First-principles data

crystal  symmetry  system  theory  volume [Å³ per atom]  experimental value
SrRhGe2Si  I4mm, tetragonal  -  SevenNet-0 (machine-learned potential)  20  -
PbSnSe2  P4/mmm, tetragonal  -  r2SCAN  28  -
Nb3B4  Immm, orthorhombic  -  r2SCAN  10  volume = 10.97 Å³/atom (diffraction)
Be2Zn4Se2TeS3  Cm, monoclinic  -  HSE06  20  -
Pd3Ag  C2/m, monoclinic  -  HSEsol  15  -
Cs2BaCd2Se4  C2/m, monoclinic  under uniaxial strain of +1.2% in the [100] direction  PBEsol  34  -
ScPt2Zn  I4/mmm  -  PET-MAD-S 1.6 (machine-learned potential)  16  -
WMo3N4  P-3m1  -  r2SCAN+SOC  10  -